Simulation summary

We ran DFT (PBEsol) on the (001) surface of C54 TiGe2 (Fddd) (4.4 Å film) and found that its electron work function is 3.9 eV.
We ran DFT (PBEsol) on orthorhombic WMoSe4 (Pmma) (remark: doubtful: it includes the strain energy of another functional's geometry) and found that its heat of formation is -0.7 eV/atom.
We ran rVV10 on the orthorhombic Mg2CdO3(010) surface (Immm) (4.4 Å thick film) (remark: doubtful: it includes the strain energy of another functional's geometry) and found that its specific surface energy is 0.8 J m⁻².
When the zinc-blende AlAs(110) surface (10.0 Å thick film) is calculated with r2SCAN meta-GGA, the average distance from each atom to its closest neighbor is 2.439 Å, the vertical distance between the film's topmost and bottommost nuclei is 8.453 Å and the minimum atomic pair distance r_min is 2.417 Å.
We ran r2SCAN meta-GGA on the pyrite-type PdSe2(110) surface (4.5 Å thick film) and found that its E_vac − E_CBM is 5.1 eV. When PdSe2 (Pbca) is measured, the electron affinity is 4.35 eV (nanostructure, 10.5 nm thick nanosheet).
When the rhombohedral Zn5Se4Te(11-20) surface (R3m) (8.0 Å thick film) is calculated with DFT-LDA, the E_vac − E_CBM is 3.9 eV.
We ran DFT (PBE) on a slab cut parallel to the (111) plane of Rh (~9 Å thick, outermost Rh replaced by Co) and found that its magnetic moment per atom is 1.4 μ_B/atom.
We ran EAM (force field) on orthorhombic Ta4Cu3PtAl8 (Immm) (remark: doubtful: it relaxed to a cell whose proportions differ from the given one's by over 8%) and found that its volume is 16 Å^3/atom.
We ran HSE03 on the trigonal SnSi3(11-20) surface (P3m1) (H-capped slab of thickness 8.1 Å) and found that its calculated minimum direct band gap is 2.392 eV.
When orthorhombic HfZrO4 (Pban) is calculated with DFT (PBEsol), the calculated E_g is 4.2 eV.
When monoclinic Ga2S3 is calculated with PBE+D3(BJ) (remark: doubtful: it includes the strain energy of another functional's geometry), the heat of formation is -0.8 eV/atom. As measured, Ga2S3 (Cc) has a formation enthalpy of -122.8 kcal/mol (298 K).
We ran r2SCAN meta-GGA on Ge-site As in tetragonal CaPd2Ge2 (I4/mmm) (substitution level 1/10) and found that its ΔE_sub is -0.2 eV.
We ran DFT (PBEsol) on a slab cut parallel to the (100) plane of Cu3Si (~7 Å thick, outermost Cu replaced by Zn) and found that its electron work function is 4.6 eV.
When the hexagonal RbLi4La(11-20) surface (P6/mmm) (7.8 Å thick film) is calculated with DFT (PBE), the calculated E_g is 0.0 eV.
When tetragonal Ba3GeO5 (I4/mcm) is calculated with DFT (PBEsol), the mass density is 6.063 g/cm^3, the average distance from each atom to its closest neighbor is 2.188 Å, the unit-cell edge length a is 7.296 Å, the cell parameter along the c axis is 11.62 Å and the average distance between Ge and its 4 nearest neighbours is 1.770 Å. As measured, Ba3GeO5 (tetragonal) has a density of 5.79 g/cm³.
We ran DFT (PBEsol) on monoclinic In2GaPAs2 (Cm) and found that its min. optical phonon freq. at Γ (imag. as negative) is 56.12 cm-1.
We ran DFT (PBE) on Ti substituting for Bi in a sheet of BiSbS3 (1 in 4) and found that its unit-cell edge length a is 3.972 Å, its cell parameter along the b axis is 6.804 Å, its out-of-plane distance between the outermost atoms is 6.508 Å, its average distance from the dopant site to its 6 nearest neighbors is 2.543 Å and its per-atom area change ΔA/A_0 is -1.683 %.
We ran DFT (PBE) on the (010) surface of Cd2SnO4 (Pbam) (14.9 Å film) and found that its E_vac − E_CBM is 5.3 eV.
When a neutral Sb vacancy defect in zinc-blende GaSb (F-43m) (32-atom supercell) is calculated with DFT (PBE), the mean outward displacement of first-shell atoms from the defect site is -0.154 Å and the largest displacement of a host atom is 0.662 Å.
We ran SevenNet-0 (machine-learned potential) on CdZn3O4 (Cm) and found that its K_0 is 122 GPa.
We ran PBE+D3(BJ) on an ultrathin sheet of monoclinic Hf2ZrS6 (C2/m) (2-layer) and found that its E_vac − E_CBM is 5.3 eV.
When the trigonal TiAlN2(11-20) surface (P3m1) (4.7 Å thick film) is calculated with DFT (PBEsol), the specific surface energy is 1.8 J m⁻².
We ran rSCAN on neutral Be on the Ge site (site 2 of 2) in monoclinic BeGeAsP (Pm) (32-atom supercell) and found that its density of states within about 0.4 eV of the Fermi energy is 0.181 states/eV per atom.
We ran PET-OMAD-S (machine-learned potential) on the rhombohedral K4NaCl5(11-20) surface (R-3m) (8.8 Å thick film) and found that its specific surface energy is 0.3 J m⁻².
When α-CsPbI3 (Pm-3m) is calculated with rSCAN, the calculated E_g is 1.6 eV.
When Sn-site Ta in rhombohedral ZnSnO3 (R3c) (substitution level 1/8) is calculated with vdW-DF-cx (remark: doubtful: it includes the strain energy of another functional's geometry), the ΔE_sub is -3.9 eV.
We ran PET-MAD-S 1.6 (machine-learned potential) on the trigonal TaNbC(11-20) surface (P3m1) (6.2 Å thick film) and found that its specific surface energy is 3.6 J m⁻².
When the (0001) surface of β-Ge3N4 (P63/m) (7.7 Å film) is calculated with DFT-LDA (remark: doubtful: it includes the strain energy of another functional's geometry), the specific surface energy is 2.4 J m⁻².
We ran PBE+D3(BJ) on hexagonal WSe2 (P63/mmc) (biaxially strained by -1.2% in the (0001) plane) and found that its unit-cell edge length a is 3.240 Å and its cell parameter along the c axis is 12.85 Å. In the lab, unstrained WSe2 (2H hexagonal, P63/mmc) shows a = 3.282, c = 12.96 Å (quoted from earlier work).
We ran MACE-MPA-0 (machine-learned potential) on α-Sr2VO4 and found that its volume is 14 Å^3/atom. As measured, it has a volume of 13.22 Å³/atom (diffraction).
We ran HSE06 hybrid DFT on monoclinic ZrSnS4 (P2/m) and found that its calculated E_g is 0.5 eV.
We ran r2SCAN meta-GGA on Ti2HfVGe4Si4 (C222) and found that its density of states within about 0.4 eV of the Fermi energy is 0.302 states/eV per atom.